Simulation summary

compound & space group & method & remark & result & experimental value \\
\hline
beta-AgI & P63mc & HSE06+D3 & - & volume 33.8 Å³/atom & volume = 34.03 Å³/atom (diffraction) \\
Pb$_{3}$Bi$_{2}$S$_{6}$ (lead bismuth sulfide) & Cmcm & MS2 & - & bulk modulus 53 GPa & - \\
GdFe3(BO3)4 & R32 & rev-vdW-DF2 & - & volume 10.1 Å³/atom & volume = 9.87 Å³/atom (297 K, diffraction) \\
CuFeS$_{2}$ (copper iron sulfide) & I$\bar{4}$2d & revPBE+D3 & D3 may have made this false; without LO-TO splitting & highest zone-center phonon frequency 398 cm-1 & - \\
BiCu$_{3}$S$_{3}$ (bismuth copper sulfide) & P2$_{1}$2$_{1}$2$_{1}$ & rVV10 & - & formation energy -0.24 eV/atom & formation enthalpy = -209.9 kJ/mol (298 K, EMF) \\
Mg$_{2}$Cu intermetallic & Fddd & B3LYP & - & lattice constant a 5.299 Å; lattice constant b 9.135 Å; lattice constant c 18.313 Å & a = 5.284, b = 9.07, c = 18.25 Å (diffraction, on the paper's own axes) \\
NaV2O4 & C2/c & DFT-r2SCAN & - & cohesive energy 5.62 eV per atom & - \\
A15 AuZr$_{3}$ & Pm$\bar{3}$n & SCAN & - & volume 20.6 Å³/atom & volume = 20.64 Å³/atom (diffraction) \\
rhombohedral Bi$_{2}$Te$_{3}$ & - & HSEsol & - & calculated band gap 0.74 eV & band gap = 0.15 eV (300 K) \\
AlB2-type MnB$_{2}$ & P6/mmm & vdW-DF2 & - & volume 8.0 Å³/atom & volume = 7.92 Å³/atom (diffraction) \\
TiP-type MoC & - & optB88-vdW & - & elastic constant C33 463 GPa; elastic constant C44 154 GPa; elastic constant C66 175 GPa & - \\
Ca$_{4}$Al$_{6}$WO$_{16}$ (calcium aluminum tungsten oxide) & I$\bar{4}$3m & r²SCAN+rVV10 & - & volume 15.1 Å³/atom & volume = 14.85 Å³/atom (diffraction) \\